First-principles data

## ZnZr2N3 (space group R3m)
r2SCAN meta-GGA results
cell volume per atom: 12 A^3/atom

## Sc8RuPd5Cu2 (space group P4/nmm)
r2SCAN meta-GGA results
cell volume per atom: 18 A^3/atom

## Sc3Hf6Co8 (space group I4/mmm)
r2SCAN meta-GGA results
cell volume per atom: 16 A^3/atom

## Pb2ScHf6N6 (space group R-3m)
r2SCAN meta-GGA results
cell volume per atom: 15 A^3/atom

## Ti9Nb9Zn17Ga37 (space group Cmmm), spin polarization neglected
r2SCAN meta-GGA results
cell volume per atom: 15 A^3/atom

## TlTaO3 (space group Fd-3m)
HSE06 hybrid DFT results
cell volume per atom: 15 A^3/atom

## Mo2Te3Se (space group P3m1)
r²SCAN+rVV10 results
cell volume per atom: 24 A^3/atom

## Ba3SrBi2RhIrO10 (space group C2)
r2SCAN meta-GGA results
cell volume per atom: 16 A^3/atom

## Zr25Te48 (space group P2/m)
r2SCAN meta-GGA results
cell volume per atom: 32 A^3/atom

## Tl2Ge5S6 (space group P21)
vdW-DF3-opt2 results
cell volume per atom: 23 A^3/atom

## Li10Sr5Ge4SiO20 (space group P1)
r2SCAN meta-GGA results
cell volume per atom: 12 A^3/atom

## Ni2Ir5Au2 (space group P-3m1)
r2SCAN meta-GGA results
cell volume per atom: 14 A^3/atom

## ZnNiWO6 (space group P4_2nm)
r²SCAN+U results
cell volume per atom: 10 A^3/atom

## six-layer hexagonal barium ruthenate
r2SCAN meta-GGA results
cell volume per atom: 13 A^3/atom
observed: BaRuO3 (R-3m): volume = 13.78 Å³/atom (diffraction)

## Cd2(SH)SBr (space group P21/m)
r²SCAN+rVV10 results
cell volume per atom: 24 A^3/atom

## nickel disilicide (space group Fm-3m)
r2SCAN meta-GGA results
cell volume per atom: 13 A^3/atom
observed: volume = 13.17 Å³/atom (diffraction)

## LaBi11AuTa3O28 (space group P1)
HSE06 hybrid DFT results
cell volume per atom: 15 A^3/atom

## MgCoGaO4 (space group Imma)
r2SCAN meta-GGA results
cell volume per atom: 10 A^3/atom

## CsAl7O2N6 (space group I-4m2)
r²SCAN+rVV10 results
cell volume per atom: 12 A^3/atom

## ZrZnAlGe (space group I-4m2)
r2SCAN meta-GGA results
cell volume per atom: 17 A^3/atom

## RhP2O6 (space group C2/c)
r2SCAN meta-GGA results
cell volume per atom: 13 A^3/atom

## Ni2PtAl2Si (space group P-3m1)
r2SCAN meta-GGA results
cell volume per atom: 12 A^3/atom

## Hf2O(PO4)2 (space group Cmce)
r2SCAN meta-GGA results
cell volume per atom: 13 A^3/atom

## Er3Ru2GaGe2 (space group Cmcm)
r2SCAN meta-GGA results
cell volume per atom: 20 A^3/atom

## ordered Mg0.75Zn0.25O (space group P6_3/mmc)
HSE06 hybrid DFT results
cell volume per atom: 11 A^3/atom

## ScGaO3 (space group Pna2_1)
r2SCAN meta-GGA results
cell volume per atom: 11 A^3/atom

## YNiSb2 (space group P4/nmm)
r2SCAN meta-GGA results
cell volume per atom: 22 A^3/atom

## Mg3ScN3 (space group R-3)
r2SCAN meta-GGA results
cell volume per atom: 12 A^3/atom

## silicon nitride (space group C2/m)
r2SCAN meta-GGA results
cell volume per atom: 11 A^3/atom
observed: Si3N4 (P63/m): volume = 10.40 Å³/atom (295 K, diffraction)

## Na23AuSi12O36 (space group P1)
HSE06 hybrid DFT results
cell volume per atom: 13 A^3/atom

## Cu15IrB16Se16S16 (space group P1)
r²SCANh results
cell volume per atom: 15 A^3/atom

## CsPt2Cd3 (space group P6/mmm)
r2SCAN meta-GGA results
cell volume per atom: 25 A^3/atom